First-principles data

With r2SCAN + SOC, we obtain for half-Heusler YAuSn a r2SCAN gap with the coupling of 0.00 eV. With r2SCAN + SOC, we obtain for C18H16CdN14O2 in P-1, No. 2 a r2SCAN gap with the coupling of 3.56 eV. With r2SCAN + SOC, we obtain for La4Si2O7S3 in I4_1/amd, No. 141 a r2SCAN gap with the coupling of 2.99 eV. With r2SCAN + SOC, we obtain for LaMgPH2 in P4mm, No. 99 a r2SCAN gap with the coupling of 1.27 eV. Calculations on C9H16N2O4S in P2_1, No. 4 with r2SCAN + SOC yield a r2SCAN gap with the coupling of 4.98 eV. With r2SCAN + SOC, we obtain for K3(B12H12)I in R-3m, No. 166 a r2SCAN gap with the coupling of 5.08 eV. With r2SCAN + SOC, we obtain for Y2SnF8 in C2/m, No. 12 a r2SCAN gap with the coupling of 5.12 eV. With r2SCAN + SOC, we obtain for fibrous red P a r2SCAN gap with the coupling of 1.84 eV. Measurements on P (black phosphorus (orthorhombic), Cmce) find a band gap of 0.33 eV (4.4 K, scanning tunneling spectroscopy). With r2SCAN + SOC, we obtain for NaSr2NpO6 in P2_1/c, No. 14 a r2SCAN gap with the coupling of 1.14 eV. With r2SCAN + SOC, we obtain for LiCuF2 in R-3m a r2SCAN gap with the coupling of 2.19 eV. With r2SCAN + SOC, we obtain for CdUO2(TeO3)2 in C2/m a r2SCAN gap with the coupling of 2.09 eV. With r2SCAN + SOC, we obtain for ordered Rb0.5Li0.5F in C2/c, No. 15 a r2SCAN gap with the coupling of 7.31 eV. With r2SCAN + SOC, we obtain for Rb2SeCl6 in Fm-3m a r2SCAN gap with the coupling of 2.55 eV. Calculations on Li2MgSiSe4 in Pmn21 with r2SCAN + SOC yield a r2SCAN gap with the coupling of 2.99 eV. Calculations on ZnMoO4 in P21/c with r2SCAN + SOC yield a r2SCAN gap with the coupling of 3.65 eV. Experimentally, ZnMoO4 (wolframite, P2/c) has a band gap of 3.22 eV. With r2SCAN + SOC, we obtain for CsLiCdO2 in C2/m a r2SCAN gap with the coupling of 2.03 eV.